Benchmark for collapsed tetragonal LaFe2As2

Lattice constant a: calculated: PBEsol 3.95 Å | experiment: 3.938 Å (polycrystal, 295 K, powder X-ray diffraction); 3.938 Å (ThCr2Si2 type)
Lattice constant c: calculated: PBEsol 10.68 Å | experiment: 11.732 Å (polycrystal, 295 K, powder X-ray diffraction); 11.714 Å (ThCr2Si2 type)
Band gap: calculated: PBEsol 0.00 eV; WC 0.00 eV; LDA 0.00 eV; AM05 0.00 eV; LAK 0.00 eV | experiment: 0 eV (ThCr2Si2 type, a metal, no gap)